| crystal | symmetry | method | remark | result | experiment |
|---|---|---|---|---|---|
| CsCl-type YCu | - | BLYP | - | enthalpy of formation -0.35 eV/atom | formation enthalpy = -39 kJ/mol |
| T′-Nd2CuO4 | I4/mmm | GGA-PBEsol | - | volume 13.4 A^3/atom | volume = 13.45 Å³/atom (20 K, diffraction) |
| CrC₆O₆ | Pnma | revPBE | it relaxed far from the starting structure | volume 26.2 A^3/atom | volume = 14.88 Å³/atom (11 K, diffraction) |
| rubidium lead bromide (RbPb₂Br₅) | I4/mcm | BEEF-vdW | - | enthalpy of formation -1.21 eV/atom | - |
| cesium copper chloride (Cs₂CuCl₄) | Pnma | AM05 | - | a-axis lattice constant 9.986 Å; cell parameter along the b axis 7.735 Å; unit-cell parameter c 12.423 Å | a = 9.65, b = 7.48, c = 12.35 Å (orthorhombic, 0.3 K, Pnma setting, quoted from earlier diffraction work, on the paper's own axes) |
| potassium molybdenum oxide (K₃Mo₁₀O₃₀) | C2/m | rVV10 | - | total magnetic moment per atom 0.00 μB per atom | - |
| thallium tin sulfide (Tl₂SnS₃) | C2/m | GGA-PBE | - | calculated band gap 0.91 eV | band gap = 1.44 eV (monoclinic) |
| pyrite-type RhSe2 | Pa-3 | r²SCAN | - | volume 18.4 A^3/atom | volume = 17.84 Å³/atom (diffraction) |
| Mg₁₀Si₃O₁₄(OH)₄ | Pnn2 | GGA-PBE | - | elastic constant C33 258 GPa; elastic constant C44 79.4 GPa; elastic constant C66 78.4 GPa | - |
| trirutile-type NiTa₂O₆ | - | GGA-PBE | - | electronic dielectric constant 6.59 | - |
| ilmenite MgTiO₃ | - | optB86b-vdW | - | elastic constant C33 264 GPa; elastic constant C44 80.7 GPa; elastic constant C66 93.8 GPa | - |
| brownmillerite Ca₂Fe₂O₅ | - | revPBE+D3 | - | enthalpy of formation -2.08 eV/atom | formation enthalpy = -2130.1 kJ/mol (298 K) |
| YLF (LiYF₄) | - | r²SCAN | - | enthalpy of formation -4.06 eV/atom | - |
| 1T-SnSe₂ | - | r2SCAN+D3 | - | volume 26.3 A^3/atom | volume = 25.64 Å³/atom (diffraction) |
| sodium barium copper sulfide (NaBa₂Cu₃S₅) | C2/m | RPBE | - | a-axis lattice constant 16.838 Å; cell parameter along the b axis 5.669 Å; unit-cell parameter c 10.558 Å; crystallographic angle β 98.37 ° | - |
| uvarovite (Ca₃Cr₂Si₃O₁₂) | - | revPBE+D3 | - | bulk modulus K 149 GPa | bulk modulus = 162 GPa (uvarovite, powder, isothermal, static compression) |
| orthorhombic perovskite CaZrO₃ | - | BEEF-vdW | - | elastic constant C33 247 GPa; elastic constant C44 80.9 GPa; elastic constant C66 88.2 GPa | - |
| BaFeSi4O10 | P4/ncc | r²SCAN | - | elastic constant C33 94.3 GPa; elastic constant C44 19.1 GPa; elastic constant C66 46.0 GPa | - |
| NiSO₄·H₂O | C2/c | r2SCAN+D4 | - | a-axis lattice constant 6.740 Å; cell parameter along the b axis 7.630 Å; unit-cell parameter c 7.358 Å; crystallographic angle β 117.18 ° | a = 6.829, b = 7.605, c = 7.463 Å (monoclinic kieserite type (alpha), single crystal, 293 K, C2/c setting, single-crystal XRD, on the paper's own axes) |
| Ni₃TeO₆ | R3 | HSEsol | - | θD 577 K | - |
| TeCl₄ | C2/c | rev-vdW-DF2 | - | volume 29.6 A^3/atom | volume = 29.59 Å³/atom (173 K, diffraction) |
| gadolinium silicide (Gd₅Si₃) | P6₃/mcm | revPBE+D3 | - | total magnetic moment per atom 4.71 μB per atom | - |
| elpasolite Cs₂NaBiCl₆ | - | GGA-PBEsol | - | enthalpy of formation -1.67 eV/atom | - |
| rubidium zirconium fluoride (Rb₂ZrF₆) | P-3m1 | r²SCAN | the highest of several in any direction | Γ-point LO phonon wavenumber 582 cm⁻¹ | - |